Q: What does LDA give for SiGeS2Se2 in C2/m, monoclinic (1 + 1 superlattice)?
A: The CBM effective mass is 0.79 m₀.

Task: estimate the r²SCAN+rVV10 result for MnSeS in P-3m1, trigonal (2 + 2 superlattice).
Answer: density ρ 4.704 g cm⁻³, average nearest-neighbor distance ⟨d_NN⟩ 2.393 Å, a 3.466 Å, lattice parameter c 11.26 Å, average distance from S to its 3 nearest neighbors 2.353 Å and average distance from Se to its 3 nearest neighbors 2.473 Å

Q: What does r2SCAN give for ordered MgSe0.5S0.5 in Pmc21, orthorhombic (1 + 1 superlattice)?
A: The harmonic average of the effective mass of holes over crystal directions is 1.034 m₀.

In the lab, TiSi (Pnma) shows a = 6.55, b = 3.64, c = 4.99 Å (published cell of synthetic TiSi, on the paper's own axes) and a density of 4.34 g/cm³ (FeB type).
Q: What does r2SCAN give for FeB-type titanium monosilicide in Pnma, orthorhombic?
A: The a is 6.507 Å, the lattice parameter b is 3.635 Å, the lattice parameter c is 4.992 Å, the density ρ is 4.273 g cm⁻³, the average nearest-neighbor distance ⟨d_NN⟩ is 2.477 Å and the average distance from Ti to its 7 nearest neighbors is 2.620 Å.

Q: What does rev-vdW-DF2 give for an atomically thin sheet of ZrSeHI (two layers, parallel, Se over H)?
A: The binding energy per unit area between the two layers is 0.288 J m-2.

Q: What does PBEsol give for BaMg2AuZn in I4mm?
A: The computed energy band gap is 0.0 eV.

Q: What does LDA (VWN) give for an atomically thin sheet of HfSSe (two layers, turned 180°, Se over Hf)?
A: The computed energy band gap is 0.7 eV.

Q: What does PET-OMat-S (machine-learned potential) give for Al2CuCo2 in I4mm, tetragonal?
A: The modulus of rigidity (Hill average) is 86.78 GPa, the E_Hill is 221.1 GPa, the C11 is 236.1 GPa, the C12 is 128.5 GPa, the C13 is 130.0 GPa and the C33 is 217.6 GPa.

Q: What does r2SCAN give for RuNiSrSiGe in P-4m2, tetragonal (2 + 2 superlattice)?
A: The density ρ is 6.417 g cm⁻³, the average nearest-neighbor distance ⟨d_NN⟩ is 2.541 Å, the a is 4.057 Å, the lattice parameter c is 10.95 Å, the average distance from Ge to its 4 nearest neighbors is 2.402 Å and the average distance from Si to its 4 nearest neighbors is 2.337 Å.

Q: What does HSE06 give for GaAlCu2Sr2N2 in P4mm, tetragonal (1 + 1 superlattice)?
A: The density of states N(E) averaged over approximately E_F ± 0.4 eV is 0.234 states/eV per atom.

Task: estimate the r2SCAN result for Ni3Mo in Pm-3m, cubic.
Answer: computed energy band gap 0.0 eV

Task: estimate the rev-vdW-DF2 result for MoWAsPBr2 in P3m1, trigonal (2 + 2 superlattice).
Answer: V/N 20 Å3/atom

Q: What does r²SCAN+SOC give for AgCuPd3Sb in Pmma, orthorhombic (2 + 2 superlattice) (remark: doubtful: it includes the strain energy of another functional's geometry)?
A: The E_form is -0.2 eV/atom.

Task: estimate the PET-OMat-S (machine-learned potential) result for GaInTiHf in P4mm, tetragonal.
Answer: V/N 19 Å3/atom

Q: What does OFR2 give for ordered Al0.5In0.5B2 in Pmmm, orthorhombic (1 + 1 superlattice)?
A: The E_form is 0.3 eV/atom.

Task: estimate the r2SCAN result for Lu2SrH8 in P4/mmm, tetragonal.
Answer: E_form -0.5 eV/atom

Q: What does MACE-MPA-0 (machine-learned potential) give for Co2TeSeS2 in Pm (1 + 1 superlattice)?
A: The modulus of rigidity (Hill average) is 58.77 GPa, the E_Hill is 148.7 GPa, the highest phonon frequency at q = 0 for the cell used in the calculation is 279.8 1/cm, the ν_H is 0.265, the longitudinal wave velocity of the polycrystalline aggregate is 5.321 km s⁻¹ and the transverse sound velocity v_t of the polycrystalline aggregate is 3.007 km s⁻¹.

Task: estimate the r2SCAN result for CuRu2Hf in P4/mmm, tetragonal.
Answer: V/N 15 Å3/atom

Task: estimate the MACE-MPA-0 (machine-learned potential) result for Ag2AlGaO4 in P-3m1 (1 + 1 superlattice).
Answer: elastic Debye temperature θ_D 448.3 K

Q: What does r2SCAN give for Re2AlGaSi2 in P21/m (2 + 2 superlattice) (remark: doubtful)?
A: The CBM effective mass is 0.51 m₀.

Q: What does LDA give for BiInMnHf6 in P-6, hexagonal?
A: The density of states N(E) averaged over approximately E_F ± 0.4 eV is 0.961 states/eV per atom.

Task: estimate the PBEsol result for TaIr2Co in Ama2.
Answer: density of states N(E) averaged over approximately E_F ± 0.4 eV 0.665 states/eV per atom

As measured, ScNi (Pm-3m) has a volume of 15.94 Å³/atom (diffraction).
Task: estimate the PBEsol result for ScNi in Pm-3m.
Answer: V/N 15 Å3/atom

Q: What does PBEsol give for K6OSeS in P-3m1, trigonal (2 + 2 superlattice)?
A: The strong-absorption edge at α = 10 × 10⁴ cm⁻¹ is 3.025 eV, the reflectivity at 589 nm is 14.21 %, the optical constant n at 589 nm is 2.200, the k (589 nm) is 0.134, the optical constant n at 193 nm is 1.226 and the k (193 nm) is 1.270.